Sr2TiSnO6 [P4/mmm]
functional: PBEsol
lattice parameter a: 5.617 Å
unit-cell parameter c: 3.991 Å
ρ: 5.774 g/cc
avg. NN distance rNN: 2.128 Å

rhombohedral GeTe, biaxial ε∥ = -0.8%, (11-20) plane
functional: PBEsol
lattice parameter a: 4.142 Å
unit-cell parameter c: 10.40 Å
ρ: 6.419 g/cc
avg. NN distance rNN: 2.820 Å
shortest Ge–neighbor distance in the first coordination shell: 2.820 Å
maximum first-shell Ge–neighbour separation r_max: 3.112 Å
observed: unstrained GeTe (R3m): a = 4.163 Å (powder X-ray diffraction), density 6.2 g/cm³

Li7 Sn1 V1 [Cmmm]
functional: PBE
lattice parameter a: 9.154 Å
b: 14.46 Å
unit-cell parameter c: 4.836 Å

L12-ordered Fe3Pt
functional: PBEsol
lattice parameter a: 3.667 Å
ρ: 12.21 g/cc
avg. NN distance rNN: 2.593 Å
observed: a = 3.727 Å

Co1 La2 O6 Sn1 [P4/mmm]
functional: PBEsol
lattice parameter a: 3.936 Å
unit-cell parameter c: 7.936 Å
ρ: 7.449 g/cc
avg. NN distance rNN: 2.081 Å
shortest Co–neighbor distance in the first coordination shell: 1.923 Å
maximum first-shell Co–neighbour separation r_max: 1.968 Å

CuSbF4 [Cmmm], at 8 GPa
functional: PBEsol
remark: doubtful
lattice parameter a: 6.470 Å

N4 Ti1 V2 Zr1 [P2/m]
functional: r2SCAN
remark: doubtful
lattice parameter a: 5.179 Å
b: 3.039 Å
unit-cell parameter c: 5.263 Å
ρ: 6.326 g/cc
avg. NN distance rNN: 2.104 Å
lattice angle β of the conventional cell: 109.8 deg

Ag2V3S6Te [P-62m], +1.2% uniaxial strain along [1-100]
functional: r2SCAN
lattice parameter a: 5.578 Å
unit-cell parameter c: 8.021 Å
ρ: 5.330 g/cc
avg. NN distance rNN: 2.396 Å
shortest Te–neighbor distance in the first coordination shell: 2.632 Å
maximum first-shell Te–neighbour separation r_max: 2.632 Å
observed: unstrained Ag2V3S6Te (P-62m): a = 5.535, c = 8.025 Å (293 K, X-ray diffraction)

Bi1 O4 V1 [Cmmm]
functional: PBEsol
lattice parameter a: 6.979 Å
b: 7.038 Å
unit-cell parameter c: 3.092 Å
ρ: 7.083 g/cc
avg. NN distance rNN: 1.939 Å
observed: Bi1 O4 V1 (pucherite, Pbcn): density 6.69 g/cm³

As2 Ga3 P1 [P3m1]
functional: PBEsol
lattice parameter a: 3.950 Å
unit-cell parameter c: 9.681 Å
ρ: 4.950 g/cc
avg. NN distance rNN: 2.401 Å

Cs2Pb2Cl3Br3 [P-4m2]
functional: PBEsol
lattice parameter a: 5.748 Å
unit-cell parameter c: 11.49 Å
ρ: 4.488 g/cc
avg. NN distance rNN: 3.086 Å
shortest Cs–neighbor distance in the first coordination shell: 3.973 Å
maximum first-shell Cs–neighbour separation r_max: 4.157 Å

TiSiC2 [P63mc]
functional: PBE
lattice parameter a: 3.197 Å
unit-cell parameter c: 10.73 Å
ρ: 3.495 g/cc
avg. NN distance rNN: 1.943 Å

wurtzite GaN, biaxial ε∥ = +1.2%, (11-20) plane
functional: PBEsol
lattice parameter a: 3.205 Å
unit-cell parameter c: 5.246 Å
ρ: 6.019 g/cc
avg. NN distance rNN: 1.952 Å
shortest Ga–neighbor distance in the first coordination shell: 1.952 Å
maximum first-shell Ga–neighbour separation r_max: 1.968 Å
observed: unstrained GaN (wurtzite, P63mc): density 6.095 g/cm³ (300 K); unstrained GaN (α, P63mc): a = 3.189, c = 5.184 Å

Au4 Sb1 Sn1 [R3], at 4 GPa
functional: r2SCAN
lattice parameter a: 5.502 Å
unit-cell parameter c: 13.76 Å
ρ: 14.20 g/cc
avg. NN distance rNN: 2.836 Å
shortest Sb–neighbor distance in the first coordination shell: 2.839 Å
maximum first-shell Sb–neighbour separation r_max: 3.600 Å

Na4PNF2 [P3m1], at 3 GPa
functional: PBE
lattice parameter a: 3.710 Å
unit-cell parameter c: 10.32 Å
ρ: 2.361 g/cc
avg. NN distance rNN: 2.194 Å
shortest Na–neighbor distance in the first coordination shell: 2.142 Å
maximum first-shell Na–neighbour separation r_max: 2.501 Å

Al3 N7 Sc2 Y2 [R-3m], biaxial ε∥ = +1.2%, (0001) plane
functional: PBE
lattice parameter a: 3.201 Å
unit-cell parameter c: 53.63 Å
ρ: 4.676 g/cc
avg. NN distance rNN: 2.219 Å
shortest Sc–neighbor distance in the first coordination shell: 2.257 Å
maximum first-shell Sc–neighbour separation r_max: 2.265 Å